Experiment gives Nb3Ge (Pm-3n) a volume of 17.25 Å³/atom (diffraction). Calculations on A15 Nb3Ge with GGA-PBEsol yield a volume of 16.6 Å³/atom.
With GGA-PBEsol, we obtain for Mg3PdCu8 in P-4m2 a volume of 13.5 Å³/atom.
Calculations on Ga2AlN3 in P3m1 with CHGNet 0.3.0 (machine-learned potential) yield a volume of 11.3 Å³/atom.
When Ag (Fm-3m) at ambient pressure is measured, the volume is 16.87 Å³/atom (diffraction). With TPSS, we obtain for Ag in Fm-3m (at 6 GPa) a volume of 16.3 Å³/atom.